r²SCAN predicts that Mg3VO4 [P2/c] has a largest single-site spin moment (m_max) of 2.291 μB.
GGA-PBEsol predicts that the neutral sulfur vacancy (V_{S}) in trigonal CsFeS2O8 [P-3] (supercell size: 36 atoms) (remark: not the ground state) has a largest single-site spin moment (m_max) of 3.915 μB.
HSE predicts that a (100) thin film of Fe4Pt2Pd2Ni (roughly 11 angstroms thick, using the ordered phase's crystallographic axes, outermost palladium atoms replaced by silver) has a largest single-site spin moment (m_max) of 3.464 μB.
HSE gives CuAl2O4 [Fddd] (remark: doubtful: it relaxed to a cell whose proportions differ from the given one's by over 8%) a largest single-site spin moment (m_max) of 0.804 μB.
DFT-LDA gives the tetragonal IrCo2Al (110) surface [P4/mmm] (5.5 Å thick film) a largest single-site spin moment (m_max) of 0.703 μB.
r2SCAN+rVV10 predicts that a neutral manganese antisite on the arsenic site (Mn_{As}) (next to 3 Mn and 6 Nb) in hexagonal NbMnAs [P-62m] (supercell size: 27 atoms) (remark: not the ground state; doubtful) has a largest single-site spin moment (m_max) of 3.429 μB.
B1WC predicts that a neutral scandium interstitial (Sc_{i}) in rhombohedral Sc7NiI12 [R-3] (supercell size: 40 atoms) has a largest single-site spin moment (m_max) of 0.602 μB.
r²SCAN gives a molybdenum atom occupying a silicon lattice site (Mo_{Si}) in wurtzite-stannite MgCu2SiS4 (1 out of 4) (remark: doubtful: two programs disagree under PBEsol) a largest single-site spin moment (m_max) of 1.283 μB.
GAM gives a neutral Al vacancy (site 5 of 6) in GaAl6Sb7 [R3m] (42-atom cell) a largest single-site spin moment (m_max) of 0.100 μB.
HSE gives the cubic RbKMnF6 (110) surface [F-43m] (5.9 Å thick film) a largest single-site spin moment (m_max) of 2.649 μB.
WC predicts that CuCrS2 [R3m] has a largest single-site spin moment (m_max) of 2.966 μB. Measurements on it find an ordered moment of 2.37 μB (for Cr, by neutron diffraction).
r²SCAN predicts that the rhombohedral VMoF6 (10-10) surface [R-3] (4.5 Å thick film) has a largest single-site spin moment (m_max) of 1.949 μB.
BEEF-vdW predicts that monoclinic Ac2MnNiO6 [C2/m] has a largest single-site spin moment (m_max) of 2.903 μB.
HSE gives rhombohedral GdAlH6 [R-3m] a largest single-site spin moment (m_max) of 6.857 μB.
r²SCAN predicts that a bromine atom occupying a tellurium lattice site (Br_{Te}) in trigonal Ca2TeCl2 [P-3m1] (1 out of 6) has a largest single-site spin moment (m_max) of 0.046 μB.
HSE gives orthorhombic NbVO4 [Pmc21] a largest single-site spin moment (m_max) of 1.617 μB.
r²SCAN gives scheelite holmium vanadate a largest single-site spin moment (m_max) of 3.937 μB.
HISS gives the tetragonal Mg4MnSTe4 (100) surface [I-4] (14.7 Å thick film) a largest single-site spin moment (m_max) of 4.593 μB.
rMGGAC gives K2MoOF5 [I4mm] a largest single-site spin moment (m_max) of 0.905 μB.
r2SCAN+rVV10 gives Ni substituting for Pd in LaPd2F8 [C2/m] (1 in 6) a largest single-site spin moment (m_max) of 1.847 μB.
DFT-LDA gives a neutral In-on-As antisite (site 2 of 2) in In6P2As3Sb [P-4m2] (24-atom cell) a largest single-site spin moment (m_max) of 0.000 μB.
TASK gives tetragonal ReCr2O6 [P42/mnm] a largest single-site spin moment (m_max) of 3.052 μB. Experimentally, it has an ordered moment of 1.63 μB (for Cr, 2 K, neutron powder diffraction).
r²SCAN predicts that the tetragonal Cs2ReFBr5 (100) surface [I4mm] (3.7 Å thick film) (remark: not the ground state) has a largest single-site spin moment (m_max) of 1.611 μB.
DFT-LDA predicts that tetragonal Sr2CuCrO3S [P4/nmm] has a largest single-site spin moment (m_max) of 2.191 μB.